First-principles data

We ran RPBE on the (110) surface of Ti2V2Co (space group I4/mmm) (remark: on (110)) and found that its activation barrier E_a for dissociating gaseous N2 on the surface, calculated with the RPBE functional is 0.00 eV.
We ran r2SCAN on the (101) surface of Ag2CuSbTe4 (space group I-42m) and found that its E_surf is 0.2 J/m2.
We ran r2SCAN+rVV10 on the (10-11) surface of Ir3Te8 (space group R-3) and found that its E_surf is 0.8 J/m2.
We ran r2SCAN+rVV10 on FeTaTe3 (space group No. 11) and found that its magnetic moment per atom is 0.0 μB/atom.
Experimentally, BiFeO3 (R3c) has a volume of 12.48 Å³/atom (diffraction). We ran r2SCAN+U+rVV10 on rhombohedral BiFeO3 (space group R3c) and found that its atomic volume is 12 A^3/atom.
We ran r2SCAN on the (2 1 0) face of NdCd (space group No. 221) and found that its E_surf is 1.0 J/m2.
When DyOsB2 (space group No. 62) is calculated with r2SCAN, the atomic volume is 12 A^3/atom.
We ran r2SCAN on the (100) surface of Ti3ON3 (space group I-43m) and found that its workfunction is 3.9 eV.
We ran r2SCAN on V2In (space group No. 139) and found that its atomic volume is 16 A^3/atom.
We ran r2SCAN on IrZn (space group Pm-3m) and found that its heat of formation is -0.2 eV/atom.
We ran r2SCAN+U+rVV10 on La4SnO8 (space group No. 12) and found that its atomic volume is 15 A^3/atom.
When the (1 1 0) face of TiV4W (space group No. 12) is calculated with r2SCAN, the E_surf is 2.5 J/m2.
We ran r2SCAN, harmonic on PbCd15Se16 (space group No. 229) and found that its r2SCAN-calculated lowest optical vibrational frequency at Γ (minus sign for imaginary modes) is -18 cm⁻¹, its highest q = 0 phonon frequency from the analytic part of the r2SCAN dynamical matrix is 168 cm⁻¹, its minimum r2SCAN phonon frequency at cell-doubling zone-boundary points (negative if imaginary) is -38 cm⁻¹, its largest-magnitude imaginary frequency in the r2SCAN phonon spectrum (shown as negative, 0 if none) is -38 cm⁻¹ and its maximum phonon energy ħω_max (r²SCAN) is 172 cm⁻¹.
We ran r2SCAN on Mn4Fe2Ga3 (space group No. 139) and found that its volumetric mass density is 7.28 g/cc, its energy relative to competing phases is 97 meV atom⁻¹, its atomization energy per atom is 3.50 eV/atom and its DOS at E_F is 0.49 per eV per atom.
When Ta11RuSi24 (space group No. 5) is calculated with PBEsol, the modulus of rigidity is 148 GPa and the Young modulus is 356 GPa.
We ran r2SCAN on Fe13Si2 (space group No. 2) and found that its largest local moment is 2.75 μB, its spontaneous magnetization is 2.19 T, its Fermi-level spin polarization magnitude is 30 % and its energetic preference for ferromagnetism over the lowest-lying alternative ordering is 55 meV per magnetic atom.
Measurements on Mg2SiO4 (forsterite, Pnma) find a band gap of 8.4 eV (single crystal). When wadsleyite (dimagnesium silicate) is calculated with G0W0 from r2SCAN, the quasi-particle gap from single-shot GW is 8.40 eV.
When BaNd2CoO5 (space group Immm) is calculated with HSE06, the heat of formation is -2.9 eV/atom.
We ran r2SCAN on Mn2RuSi (space group I-4m2) and found that its heat of formation is -0.4 eV/atom.
When Ag2MgO4 (space group I41/a) is calculated with HSE06, the computed band-gap energy is 2.4 eV.
We ran r2SCAN on Sc3SbTe2 (space group No. 166) and found that its computed band-gap energy is 0.0 eV.
When CuGeAsS (space group No. 160) (temperature: 300, bands: hse06, doping: 20) is calculated with Boltzmann transport at a constant relaxation time (r2SCAN's bands fitted to HSE06's, with spin-orbit coupling), the n-type Seebeck coefficient S (CRTA, n = 10²⁰ cm⁻³, T = 300 K) is -84 μV K⁻¹, the electron conductivity effective mass m*_c (n = 10²⁰ cm⁻³, T = 300 K) is 0.21 m_0, the Fermi surface complexity factor at 300 K for an electron concentration of 10²⁰ cm⁻³ is 5.4, the peak thermoelectric power factor (PF) for electrons at 300 K with a constant relaxation time of 10 fs is 9.2 μW/(cm K²), the maximum n-type power factor along the best axis at 300 K (τ = 10 fs) is 10.0 μW/(cm K²) and the best-to-worst-axis S²σ ratio at 300 K, at the electron concentration that maximises the best-axis S²σ is 1.4.
We ran the study of a defect (r2SCAN, against HSE06's band edges) on Fe on the Ge site in ZnIn2GeN4 (space group No. 121) and found that its ΔE_f of the defect at midgap under optimal growth conditions for its formation is 0.92 eV.
We ran r2SCAN on the (1 1 2) face of ScRhAl5 (space group No. 123) and found that its workfunction is 4.5 eV.
We ran r2SCAN+rVV10 on AgInSiSe4 (space group I-4) and found that its atomic volume is 25 A^3/atom.
We ran r2SCAN on Rh3Pb2Sb (space group No. 191) and found that its volumetric mass density is 11.43 g/cc, its energy relative to competing phases is 134 meV atom⁻¹, its atomization energy per atom is 4.25 eV/atom and its DOS at E_F is 0.40 per eV per atom.
When SrCu2GeS4 (space group No. 154) is calculated with an optimally tuned hybrid (PBE-based), the tuned percentage of short-range HF exchange is 26.1 % and the Wannier function spread (tuning orbital) is 0.73 Å².
When the (10-10) face of TlY3N2 (space group No. 194) is calculated with r2SCAN (remark: on (10−10), next to Y), the energy of dissociatively adsorbed H2 with adjacent fragments, using the r²SCAN functional is -0.78 eV.
We ran the study of doping limits (r2SCAN, against HSE06's band edges) on Ca2Al2O5 (space group Ima2) and found that its depth of the n-type pinning level below the bottom of the conduction band is 0.64 eV and its Fermi-level limit for hole doping, measured upward from the top of the valence band is 0.32 eV.
When Li2Pt3Si (space group No. 166) is calculated with r2SCAN, the modulus of rigidity is 66 GPa and the Young modulus is 172 GPa.
When Ga2BiAs (space group No. 122) is calculated with HSE06+D3, the atomic volume is 26 A^3/atom.
We ran the study of a defect in DD-RSH-CAM (with r2SCAN+rVV10's lattice and size correction) on an Ag vacancy in Ag2SnTe2Se (space group No. 36) and found that its defect acceptor ionization energy E_A − E_V from DD-RSH-CAM is 0.14 eV and its DD-RSH-CAM energy separation between the deepest defect level and the nearer of the VBM and CBM is 0.14 eV.